Calculations on 6H-SiC [P63mc] (started as P63mc) with Tersoff (force field) yield a volume of 9.8 Å³ per atom. As measured, it has a volume of 10.36 Å³/atom (6-layer polytype, diffraction). With MACE-MPA-0 (machine-learned potential), we obtain for AgInMo2O8 [I-4] a volume of 13.0 Å³ per atom. Calculations on Ba3Ti2SnO9 [Cmmm] (at 2.5 GPa) with DFT (r2SCAN) yield a longest distance from Ba to its first shell of neighbours of 2.889 Å and a change in volume of -1.399 %. Calculations on NaCuSn [P63/mmc] with RPBE yield a density of states within about 0.2 eV of the Fermi level of 0.374 states/eV per atom. With DFT-PBE, we obtain for fluorite-type CoSi2 [Fm-3m] a lattice constant a of 5.358 Å, a density of 4.970 g/cm³ and a mean distance to the nearest neighbour of 2.320 Å. Experimentally, CoSi2 (Fm-3m) has a = 5.365 Å and a density of 4.94 g/cm³ (fluorite, pycnometry). Calculations on ZrSi2C3 [I-4m2, No. 119] with DFT (r2SCAN) yield an electron effective mass of 0.29 electron masses. Calculations on TiVSiGe [Pm] with PW91 yield a calculated band gap of 0.00 eV. Calculations on MgMnOSe [Pm, No. 6] (+2% biaxial strain in the (010) plane) with DFT-PBEsol yield a largest spin moment on one atom of 4.071 μB. With DFT (r2SCAN), we obtain for Cs4As3Cl3 [Cm] (-1% biaxial strain in the (001) plane) a lattice constant a of 10.24 Å, a lattice constant b of 8.931 Å, a lattice constant c of 9.556 Å, a density of 3.436 g/cm³, a mean distance to the nearest neighbour of 3.070 Å and a shortest distance from Cl to its first shell of neighbours of 3.334 Å. With vdW-DF-C09, we obtain for ScIn2AlO6 [R3, No. 146] (remark: without LO-TO splitting) a highest zone-center phonon of 631 cm⁻¹. Calculations on Sc3BN4 [Amm2, No. 38] with DFT-PBE yield a volume of 11.3 Å³ per atom. With DFT-PBEsol, we obtain for Ga3Sc2AlPN5 [P3] (+1.5% biaxial strain in the (11-20) plane) a lattice constant c of 5.408 Å, a density of 4.381 g/cm³, a mean distance to the nearest neighbour of 2.001 Å, a shortest distance from P to its first shell of neighbours of 2.353 Å, a longest distance from P to its first shell of neighbours of 2.741 Å and a strain normal to the (11-20) plane of -1.194 %. With LAK, we obtain for ordered Hf0.5Zr0.5O2 [Cmmm, No. 65] (+1% uniaxial strain along [001]) an energy relative to the unstrained cell of 1.380 meV/atom and a uniaxial stress, positive in tension of 3.726 GPa. With TASK, we obtain for HfO2 [P42/nmc] (+3% shear strain between [001] and [100]) a calculated smallest direct gap of 6.129 eV. In experiments on unstrained HfO2 (monoclinic, P21/c), the smallest direct gap is 5.61 eV (powder, 300 K, diffuse reflectance). With r2SCAN+rVV10, we obtain for Cu2TlSe2 [I4/mmm] (+1.2% biaxial strain in the (100) plane) a density of states within about 0.2 eV of the Fermi level of 0.444 states/eV per atom. Calculations on Ge5Si [P-3m1, No. 164] with DFT-PBEsol yield a lattice constant a of 3.982 Å, a lattice constant c of 19.46 Å, a density of 4.863 g/cm³ and a mean distance to the nearest neighbour of 2.424 Å. With DFT-PBE, we obtain for ordered In0.2Al0.8P [R3m, No. 160] (-2% uniaxial strain along [0001]) a lattice constant a of 3.971 Å, a lattice constant c of 47.54 Å, a density of 2.898 g/cm³, a mean distance to the nearest neighbour of 2.375 Å, a shortest distance from Al to its first shell of neighbours of 2.342 Å and a longest distance from Al to its first shell of neighbours of 2.406 Å. With DFT-PBE, we obtain for PdTeSe [P2_1/c, No. 14] (+0.8% uniaxial strain along [001]) a lattice constant a of 6.673 Å, a lattice constant b of 6.361 Å, a lattice constant c of 6.549 Å, a density of 7.479 g/cm³, a mean distance to the nearest neighbour of 2.599 Å and a shortest distance from Te to its first shell of neighbours of 2.688 Å. With DFT (LDA), we obtain for Ca3ZnO4 [R-3m, No. 166] a longitudinal speed of sound in a polycrystal of 7.157 km/s, a transverse speed of sound in a polycrystal of 3.733 km/s and an elastic Debye temperature of 541.1 K. With MACE-MPA-0 (machine-learned potential), we obtain for MnFePd3Ni3 [Amm2] (+0.75% uniaxial strain along [010]) a volume of 13.3 Å³ per atom. With PET-MAD-S 1.6+D3(BJ) (machine-learned potential), we obtain for cubic cesium lead bromide (at 2 GPa) a bulk modulus of 29 GPa. In experiments on CsPbBr3 (orange 3D perovskite, Pnma), the bulk modulus is 15 GPa (single crystal, high-pressure single-crystal XRD). Calculations on TiZr2O6 [I4/mmm, No. 139] with DFT-PBE yield a calculated smallest direct gap of 1.478 eV. With SevenNet-l3i5 (machine-learned potential), we obtain for Li4SnS3O [Cmc21] a lowest optical phonon at the zone centre (negative if imaginary) of 54.46 cm⁻¹. With DFT (LDA), we obtain for alpha-manganese telluride [P6_3/mmc, No. 194] (+2.4% biaxial strain in the (0001) plane) a magnetic moment of 0.00 μB per atom. With DFT-PBEsol, we obtain for MnCuCd2 [P4/mmm, No. 123] (+2.4% biaxial strain in the (001) plane, other dimensions held) a density of states within about 0.2 eV of the Fermi level of 0.619 states/eV per atom, a spin polarisation near the Fermi level of -51.45 % and a largest spin moment on one atom of 3.894 μB. With DFT-PBEsol, we obtain for SnBi [R-3m, No. 166] (remark: doubtful: it includes the strain energy of another functional's geometry) an energy relative to the Cmce structure of 74.93 meV/atom. Calculations on a two-dimensional structure of titanium dibromide with r2SCAN+rVV10 yield a calculated band gap of 0.36 eV. Calculations on AuBr [P42/ncm] (+1.6% biaxial strain in the (001) plane, other dimensions held) with DFT (LDA) yield a calculated band gap of 1.42 eV. With DFT-PBEsol, we obtain for RuCoNiSi6 [P3m1, No. 156] (at 4.5 GPa) a density of states within about 0.2 eV of the Fermi level of 0.327 states/eV per atom. With PBE+D3(BJ), we obtain for ordered InSe0.75S0.25 [P-6m2, No. 187] a density of 5.351 g/cm³, a mean distance to the nearest neighbour of 2.624 Å, a lattice constant a of 3.988 Å and a lattice constant c of 32.82 Å. With MACE-MPA-0 (machine-learned potential), we obtain for Ti4Rh5Ni [P4/mmm, No. 123] (remark: without LO-TO splitting) a highest zone-center phonon of 265 cm⁻¹. Calculations on Zr2V3Ni [R-3m, No. 166] with MACE-MPA-0 (machine-learned potential) yield an elastic constant C44 of 38.27 GPa, a Poisson's ratio (Hill average) of 0.370, a longitudinal speed of sound in a polycrystal of 5.037 km/s, a transverse speed of sound in a polycrystal of 2.286 km/s and an elastic Debye temperature of 304.1 K.